{"formula": "IrAsTe (010)", "sg": "Pca2_1, orthorhombic", "case": "thickness t = 12.3 Å", "xc": "rev-vdW-DF2", "calculated electronic band gap [eV]": 0.49}
{"formula": "HgP2", "sg": "Pna21", "case": "(100) surface, 4.9 Å film", "xc": "hybrid DFT (HSE06)", "calculated electronic band gap [eV]": 1.83}
{"formula": "SrCaAuAg", "sg": "F-43m, cubic", "xc": "hybrid DFT (HSE06)", "calculated electronic band gap [eV]": 0.00}
{"formula": "GeSi5C2 (11-20)", "sg": "P3m1, trigonal", "case": "thickness t = 6.7 Å", "xc": "hybrid DFT (HSE06)", "calculated electronic band gap [eV]": 0.55}
{"formula": "MgZr4N5", "sg": "I4/m, tetragonal", "xc": "DFT (r2SCAN)", "calculated electronic band gap [eV]": 0.00}
{"formula": "Ta3W2Ru (110)", "sg": "P4/mmm, tetragonal", "case": "thickness t = 9.0 Å", "xc": "HSEsol", "calculated electronic band gap [eV]": 0.00}
{"formula": "tin dioxide (SnO2)", "sg": "Pnma, orthorhombic", "case": "(001)-oriented surface, thickness t = 11.3 Å", "xc": "HISS", "calculated electronic band gap [eV]": 3.99, "lab value": "bulk SnO2 (P42/mnm): band gap = 3.6 eV (300 K, optical)"}
{"formula": "MgGaAlSe3Te", "sg": "P1, triclinic", "xc": "hybrid DFT (HSE06)", "calculated electronic band gap [eV]": 2.80}
{"formula": "BaHfSe3", "sg": "Cmcm, orthorhombic", "xc": "HISS+SOC", "calculated electronic band gap [eV]": 1.27}
{"formula": "Rh3CuZn2", "case": "thin (010)-oriented layer, ~13 Å thick ({110} of the parent cubic lattice)", "xc": "HSEsol", "calculated electronic band gap [eV]": 0.00}
{"formula": "Cs3Ag2Cl3IBr", "sg": "I-4m2, tetragonal", "xc": "DFT-PBEsol", "calculated electronic band gap [eV]": 1.64}
{"formula": "PdPt3Te3Se5", "sg": "R3, rhombohedral", "xc": "DFT (LDA)", "calculated electronic band gap [eV]": 0.00}
{"formula": "LaCoBN", "sg": "P4/nmm", "case": "(100) surface, 9.2 Å film", "xc": "TASK", "calculated electronic band gap [eV]": 0.00}
{"formula": "NbPtCu", "sg": "P-6m2, hexagonal", "xc": "hybrid DFT (HSE06)", "calculated electronic band gap [eV]": 0.00}
{"formula": "TaNiGa", "case": "thin (110)-oriented layer, thickness ~12 Å, In replacing the outermost Ga atoms", "xc": "HISS+SOC", "calculated electronic band gap [eV]": 0.00}
{"formula": "RbIF", "case": "(101) film, about 8 Å thick (on the ordered crystal's own axes), with Cs for the outermost Rb", "xc": "DFT (LDA)", "calculated electronic band gap [eV]": 1.54}
{"formula": "strontium zirconate (SrZrO3)", "sg": "Pmc2_1, orthorhombic", "xc": "BLYP", "calculated electronic band gap [eV]": 3.16}
{"formula": "Ga2SeS", "sg": "R3m, rhombohedral", "case": "free-standing 2D crystal, 1-layer slab", "xc": "DFT (r2SCAN)", "calculated electronic band gap [eV]": 2.68}
{"formula": "Ta2VC2", "sg": "R-3m", "case": "(11-20) surface, 4.6 Å film", "xc": "DFT (r2SCAN)", "calculated electronic band gap [eV]": 0.00}
{"formula": "potassium hexafluorogermanate (K2GeF6)", "sg": "Fm-3m, cubic", "case": "(110)-oriented surface, thickness t = 8.7 Å", "xc": "DFT (r2SCAN)", "calculated electronic band gap [eV]": 7.26}
{"formula": "Ca3HfTi2Ir3Ga3", "sg": "Imm2, orthorhombic", "xc": "hybrid DFT (HSE06)", "calculated electronic band gap [eV]": 1.30}
{"formula": "Co3Ga2SnGe", "sg": "C2/c, monoclinic", "xc": "HISS", "calculated electronic band gap [eV]": 0.00}
{"formula": "CrIr (100)", "sg": "Pmma, orthorhombic", "case": "thickness t = 6.3 Å", "xc": "rMS-RPBEl", "remark": "doubtful", "calculated electronic band gap [eV]": 0.00}
{"formula": "Pd3Au3Cu2", "sg": "Immm", "case": "(100) surface, 5.9 Å film", "xc": "hybrid DFT (HSE06)", "calculated electronic band gap [eV]": 0.00}